DFT results

Within r2SCANh, TlGa<sub>7</sub>Al<sub>24</sub>N<sub>32</sub> (Cm, #8) is found to have a theoretical band gap of 4.3 eV.
Within G0W0 with spin-orbit coupling, 1T-ZrSe2 (P-3m1) is found to have a theoretical band gap of 1.1 eV. Experiment gives ZrSe2 (P-3m1) a band gap of 1.2 eV (1T).
Within HSEsol, SrCa2Sb2 (P-3m1) is found to have a theoretical band gap of 1.6 eV.
BaSe<sub>2</sub>O<sub>5</sub> (barium pyroselenite) (P2<sub>1</sub>/c, #14) was studied in DFT-HSE06, where its theoretical band gap equals 5.1 eV.
Within DD-r2SCANH with spin-orbit coupling, KCu2VSe4 (Ama2) is found to have a theoretical band gap of 2.0 eV.
Ho2GaSe (Cmcm) was studied in DFT-HSE06 (remark: 4f levels left out), where its theoretical band gap equals 0.0 eV.
Zn<sub>2</sub>BeO<sub>3</sub> (Imm2, #44) was studied in TASK, where its theoretical band gap equals 3.1 eV.
GaNbO<sub>4</sub> (gallium orthoniobate) (Cmmm, #65) was studied in DFT-HSE06, where its theoretical band gap equals 3.1 eV.
FeAl<sub>8</sub>Si<sub>7</sub>O<sub>28</sub> (P1, #1) was studied in DFT-HSE06, where its theoretical band gap equals 2.2 eV.
Pb23Sn8VTe32 (Cm) was studied in DFT-HSE06, where its theoretical band gap equals 0.4 eV.
Within DFT-HSE06, Sr<sub>3</sub>CaMn<sub>3</sub>TiO<sub>12</sub> (Pma2, #28) is found to have a theoretical band gap of 2.0 eV.
Within DFT-HSE06, NiHfF6 (Fm-3m) is found to have a theoretical band gap of 6.7 eV.
Within DFT-HSE06, MgHgSn2P4 (I-4) is found to have a theoretical band gap of 1.3 eV.
SrZrGeO<sub>5</sub> (C2/c, #15) was studied in DFT-HSE06, where its theoretical band gap equals 5.5 eV.
Hg3Cd8SnS12 (P1) was studied in HSEsol, where its theoretical band gap equals 1.1 eV.
Within r2SCAN+rVV10, calcite LuBO3 (R-3c) is found to have a theoretical band gap of 5.7 eV.
Aurivillius-phase La<sub>2</sub>Bi<sub>2</sub>Ti<sub>3</sub>O<sub>12</sub> was studied in DFT-HSE06, where its theoretical band gap equals 3.6 eV.
BaCuScS<sub>3</sub> (Cmcm, #63) was studied in DFT-r2SCAN, where its theoretical band gap equals 1.1 eV. Measurements on it find an optical gap of 2.06 eV (at an unstated temperature, by diffuse reflectance, on a powder).
Rb<sub>2</sub>Se<sub>2</sub>S (Cmc2<sub>1</sub>, #36) was studied in DFT-HSE06, where its theoretical band gap equals 1.9 eV.
Within B3LYP, Zn<sub>8</sub>In<sub>7</sub>BiP<sub>8</sub>S<sub>8</sub> (R3m, #160) is found to have a theoretical band gap of 1.4 eV.
Within DFT-HSE06, lanthanum zirconium oxide pyrochlore is found to have a theoretical band gap of 5.6 eV.
Ba2H3I (P-3m1) was studied in DFT-HSE06, where its theoretical band gap equals 3.1 eV.
Within DFT-HSE06, Cs<sub>3</sub>(O<sub>2</sub>)<sub>2</sub> (Fdd2, #43) is found to have a theoretical band gap of 0.3 eV.
TaMnIr<sub>2</sub> (Fm-3m, #225) was studied in DFT-r2SCAN, where its theoretical band gap equals 0.0 eV.